Calculations on epsilon-FeSi with DFT (r2SCAN) yield a bulk elastic modulus of 197 GPa. In experiments on it, the bulk modulus is 178 GPa (X-ray diffraction in a diamond anvil cell).
With vdW-DF2, we obtain for matlockite-type BiOBr a volume of 23.8 A^3/atom. Measurements on BiOBr (P4/nmm) find a volume of 20.64 Å³/atom (diffraction).
Calculations on KIn(TeO3)2 (Pnma, #62) (r2SCAN-optimized structure) with TASK yield a calculated direct band gap of 4.01 eV.
With HSEsol, we obtain for BiCu3S3 (P212121, #19) (remark: the highest polar mode's) a TO phonon frequency at Γ of 358 cm⁻¹.
With r2SCAN+D4, we obtain for K2O2 (Cmce, #64) a unit cell dimension a of 6.680 Å, a length of lattice vector b of 6.941 Å and a lattice parameter c of 6.428 Å. In experiments on K2O2 (Cmce), a = 6.736, b = 7.001, c = 6.479 Å (diffraction, on the paper's own axes).
Calculations on Mn4Nb2O9 (P-3c1, #165) with revPBE+D3 (remark: D3 may have made this false) yield a total (electronic + ionic) dielectric constant of 24.1. Experiment gives it a static permittivity of 16 (ordered corundum-type, ceramic, at microwave frequencies).
Calculations on rock-salt EuSe (Fm-3m, #225) with LAK yield a net spin moment of 3.50 μ_B/atom. Measurements on it find a saturation moment per atom of 3.5 μB (rock salt, 0 K, saturation magnetisation).
With DFT (PBE), we obtain for orpiment (As2S3) (P21/c) (remark: it relaxed far from the starting structure) a unit cell dimension a of 4.652 Å, a length of lattice vector b of 11.129 Å, a lattice parameter c of 12.223 Å and a lattice angle β of 112.09 °. Experiment gives it a = 4.263, b = 9.606, c = 12.184 Å (monoclinic alpha (orpiment), 300 K, P21/c setting, synchrotron powder XRD, on the paper's own axes).
Calculations on L21 Ru2TiGe with DFT (r2SCAN) yield a unit cell dimension a of 6.039 Å. As measured, it has a = 6.034 Å (polycrystal, 300 K, powder X-ray diffraction).
With PET-OMat, Reuss's bound at 300 K, on a structure that the potential relaxed and DFT didn't, we obtain for CeAl2 (Fd-3m, #227) a bulk elastic modulus of 67 GPa. When it is measured, the bulk modulus is 69 GPa.
Calculations on B20 FeGe (P213) with revTPSS yield a net spin moment of 0.52 μ_B/atom. Experimentally, it has a saturation moment per atom of 0.5 μB (B20, bulk, field-saturated helimagnet).
With optB88-vdW, we obtain for α-Sn a bulk elastic modulus of 37 GPa. In the lab, Sn (Fd-3m) shows a bulk modulus of 42.6 GPa (α (diamond cubic)).
Calculations on chalcopyrite ZnSnP2 (I-42d, #122) with HSEsol yield a calculated Eg of 1.74 eV. As measured, ZnSnP2 (I-42d) has a band gap of 1.45 eV (chalcopyrite).
Calculations on Cr3Si-type Mo3Si with vdW-DF-cx yield a volume of 14.5 A^3/atom. As measured, it has a volume of 14.64 Å³/atom (diffraction).
With G0W0@r2SCAN, we obtain for Pd(IO3)2 (Pbca, #61) (after r2SCAN+rVV10 structural relaxation) a calculated direct band gap of 2.90 eV.
Calculations on berthierite (FeSb2S4) (Pnma, #62) with r2SCAN+rVV10 yield a volume of 21.6 A^3/atom. As measured, it has a volume of 21.77 Å³/atom (diffraction).
With rVV10, we obtain for YbP (Fm-3m, #225) a formation energy per atom of -1.23 eV per atom.
With DFT (PBE), we obtain for W10O29 (P2/m) a volume of 14.2 A^3/atom. Experiment gives W10O29 (P2/m) a volume of 13.67 Å³/atom (diffraction).
With DFT (r2SCAN), we obtain for BiCdO2Cl (P21/m, #11) an atomization energy per atom of 3.45 eV per atom.
Calculations on Li2GeO3 (Cmc21, #36) with HSEsol yield an elastic constant C33 of 138 GPa, an elastic constant C44 of 57.9 GPa and an elastic constant C66 of 38.2 GPa.
Calculations on Aurivillius-phase SrBi2Nb2O9 (Cmc21, #36) with hybrid DFT (HSE06) yield a unit cell dimension a of 25.080 Å, a length of lattice vector b of 5.565 Å and a lattice parameter c of 5.605 Å. Experimentally, it has a = 25, b = 5.506, c = 5.506 Å (diffraction, on the paper's own axes).
With r2SCANh, we obtain for Fe2P-type Pt2Ge (P-62m) a volume of 15.3 A^3/atom.
With DFT (r2SCAN), we obtain for tarapacaite (K2CrO4) a calculated Eg of 3.30 eV.
With BLYP, we obtain for Ba2NiWO6 (Fm-3m, #225) a longitudinal acoustic velocity (vL) of 5.12 km s⁻¹, a vT of 2.78 km s⁻¹ and a θD of 380 K.